Simulation summary

formula & space group & case & lab value & method & result \\
\hline
OsGa15Bi8P8 & C2 & - & - & r2SCAN+rVV10 & bulk modulus B0 64 GPa \\
BeCN2 & I-4m2 & interstitial Ca & - & r2SCAN, against HSE06's band edges & donor depth below Ec 2.89 eV; acceptor ionization energy 3.11 eV; trap depth of the deepest defect level, relative to the nearest band edge 2.12 eV \\
AcIr3Ga2 & P6/mmm & - & - & DFT (r2SCAN) & bulk modulus B0 175 GPa \\
SrCu6Ga6 & Immm & - & - & DFT (r2SCAN) & formation energy -0.21 eV per atom \\
GaBF4 & I-42m & - & - & DFT (r2SCAN) & ρ_calc 2.83 g/cm^3; E_compound − E_competing phases 29 meV per atom; cohesive energy per atom 4.71 eV per atom \\
NiCu8 & I4/mmm & (100) facet, spin-unpolarized & - & DFT (r2SCAN) & specific surface energy 1.88 J/m2 \\
PrGd7Ga8O24 & Cm & - & - & DFT (r2SCAN) & formation energy -2.93 eV per atom \\
Rb2PbO2 & P-1 & - & - & r2SCAN+rVV10 & ρ_calc 5.57 g/cm^3; E_compound − E_competing phases -13 meV per atom; cohesive energy per atom 3.48 eV per atom \\
EuMg2As2 & P-3m1 & (10-11) facet & - & DFT (r2SCAN) & specific surface energy 0.60 J/m2 \\
Sc3InS6 & I4_1/amd & - & - & DFT (r2SCAN) & shear modulus 27 GPa; tensile modulus 70 GPa \\
Sc2CuGa8 & P4/mmm & - & - & BEEF-vdW & mean atomic volume 17.7 A^3/atom \\
La3PtSn & Pnma & (101) surface & - & DFT (r2SCAN) & WF 2.41 eV \\
Sc3SbTe2 & Immm & - & - & r2SCAN+rVV10 & formation energy -1.26 eV per atom \\
2H beta-GaSe & - & - & volume = 24.13 Å³/atom (diffraction) & HSE06+D3 & mean atomic volume 23.7 A^3/atom \\
GdNiIn5 & P4/mmm & - & - & r2SCAN, Reuss's bound at 300 K & bulk modulus (Reuss bound) at 300 K calculated with r²SCAN 65.6 GPa \\
Sc5Te3 & P6_3/mcm & (10-10) facet & - & r2SCAN+rVV10 & WF 3.53 eV \\
Ba3Mn2O8 & R-3m & - & - & hybrid DFT (HSE06) & calculated band gap 3.64 eV \\
ReO3-type ScF3 & - & spin-unpolarized & ScF3 (Pm-3m): density = 2.5 g/cm³, cohesive energy = 5.86 eV per atom (heats of formation) & r2SCAN+rVV10 & ρ_calc 2.60 g/cm^3; cohesive energy per atom 5.99 eV per atom \\
L12 Pd3Au & Pm-3m & - & - & OFR2 & formation energy -0.05 eV per atom \\
Co2CuGe2 & Pmma & (211) facet & - & DFT (r2SCAN) & specific surface energy 1.58 J/m2 \\
MgZr3N4 & I4/mmm & - & - & r2SCAN+rVV10 & bulk modulus B0 244 GPa \\
LaSeS & P21/c & - & - & DFT (r2SCAN) & magnetization M 0.00 Bohr magnetons per atom \\
SrO2 & I4/mmm & - & formation enthalpy = -651 kJ/mol & DFT (r2SCAN) & formation energy -2.09 eV per atom \\
La2SbH3 & C2/m & - & - & DFT (r2SCAN) & mean atomic volume 18.9 A^3/atom \\
ZrBeSi & P6_3/mmc & (11-24) facet & - & DFT-PBEsol & specific surface energy 2.35 J/m2 \\
Ag2HfTe3 & C2/m & (10-1) facet & - & r2SCAN+rVV10 & specific surface energy 0.38 J/m2 \\
ZrPdGe & Pnma & - & - & DFT (r2SCAN) & magnetization M 0.00 Bohr magnetons per atom \\
Sn(SCN)2 & P-1 & - & optical gap = 3.37 eV (powder, diffuse reflectance) & r2SCAN+rVV10 & calculated band gap 2.61 eV \\
Cd4TeSe3 & Pmm2 & - & - & DFT (r2SCAN) & ρ_calc 5.57 g/cm^3; E_compound − E_competing phases 9 meV per atom; cohesive energy per atom 2.47 eV per atom \\
ZnZrNb2O8 & P2/c & - & - & a learned potential, on slabs that it relaxed and DFT didn't & average surface energy of the equilibrium crystal shape from slabs relaxed with a machine-learned potential rather than DFT 1.10 J/m2; area fraction of the dominant facet family in the Wulff shape (MLIP-relaxed slabs, no DFT relaxation) 33 %; Wulff shape flatness (MLIP-relaxed slabs, no DFT relaxation) 1.12; elongation of the equilibrium crystal shape from slabs relaxed with a machine-learned potential rather than DFT 1.31; Wulff shape sphericity (MLIP-relaxed slabs, no DFT relaxation) 0.904 \\
KSn(SO4)F & P-1 & - & - & the study of doping limits (r2SCAN, against HSE06's band edges) & VBM-referenced Fermi energy at the hole-doping limit 0.89 eV \\
La16Bi15ScO48 & R3 & - & - & B3LYP & formation energy -2.50 eV per atom \\